DFT results

Ni7Eu3BC (space group P63/mmc) / PBE+U / volume 14 Å³ per atom
SnZnPAs (space group Pmm2) / r²SCAN / volume 24 Å³ per atom
ZrTi3Si3Ge (space group Pm), +1.2% biaxial strain in the (001) plane / r²SCAN / volume 16 Å³ per atom
Nb3SnPb2O9 (space group P-3m1) / r²SCAN / volume 13 Å³ per atom
Sc3InO6 (space group Cm) / LDA / volume 12 Å³ per atom
MnLi2O2F (space group Cc), -2% biaxial strain in the (001) plane / CHGNet 0.3.0 (machine-learned potential) / volume 9 Å³ per atom
PbLi8GeO8 (space group Amm2) / SevenNet-0 (machine-learned potential) / volume 11 Å³ per atom
SnTiS2Se2 (space group P2/m), -2% biaxial strain in the (100) plane / PBE+D3(BJ) / volume 22 Å³ per atom
ordered RuGe0.5Si0.5 (space group P4/mmm) / r²SCAN / volume 13 Å³ per atom
zinc-blende CdS (space group F-43m), at 2 GPa / SevenNet-l3i5 (machine-learned potential) / volume 25 Å³ per atom; vs measured: CdS (F-43m) at ambient pressure: volume 24.81 Å³/atom (diffraction)
wurtzite AlN, -1.6% uniaxial strain along [0001] / GGA-PBE / volume 11 Å³ per atom; vs measured: unstrained AlN (P63mc): volume 10.43 Å³/atom (diffraction)
K2As2SnS6 (space group P-3) / GGA-PBEsol / volume 25 Å³ per atom; vs measured: volume 25.59 Å³/atom (293 K, diffraction)